DFT results

* NbMoTe4, two-dimensional (2D) nanosheet: r2SCAN work function 5.09 eV
* monoclinic In3Se2S (Cm), +2% biaxial strain in (100), no Poisson relaxation: PBE+D3(BJ) hole mass (harmonic mean over directions) 0.135 m_e, energy relative to the unstrained cell 4.364 meV/atom, mean in-plane stress, positive in tension 1.190 GPa
* monoclinic SnPdCuAg (Pm), (100) in-plane biaxial strain of -1.2%: r2SCAN calculated band gap 0.00 eV
* Ag2Bi2SO3 (Imm2): revTPSS calculated band gap 0.29 eV
* orthorhombic MnTe (Cmcm): MACE-MPA-0 (machine-learned potential) (remark: doubtful: it relaxed to a cell whose proportions differ from the given one's by over 8%) volume 23.9 Å³ per atom [observed: MnTe (P63/mmc): volume 25.25 Å³/atom (diffraction)]
* cubic TiBaO3: GW (G0W0 from LDA) calculated band gap 3.00 eV [observed: band gap 3.41 eV (thermal gap from high-temperature equilibrium conductivity (above 600 C), conductivity minimum vs PO2)]
* orthorhombic Ta2O5 (Pmm2), uniaxial [010] strain of -2.4%: PBEsol hole mass (harmonic mean over directions) 1.864 m_e, energy relative to the unstrained cell 5.681 meV/atom, uniaxial stress, positive in tension -6.331 GPa
* hexagonal InMo3S3 (P63/m): LDA bulk modulus 48 GPa